DFT results

We ran r2SCAN+rVV10 on ikunolite (Bi4S3) (R-3m, No. 166) and found that its net magnetization is 0.00 μ_B/atom.
We ran r2SCAN+rVV10 on Ba3H4Cl (P-31m) and found that its cell volume per atom is 23.3 Å3/atom.
When B1 BaS is calculated with HSEsol, the cell volume per atom is 31.9 Å3/atom. In experiments on BaS (Fm-3m), the volume is 32.58 Å³/atom (diffraction).
We ran rev-vdW-DF2 on CdGaCl4 (P-1, No. 2) and found that its density is 3.32 g/cm3 and its signed distance to the hull of all other phases (positive above) is 61 meV atom⁻¹.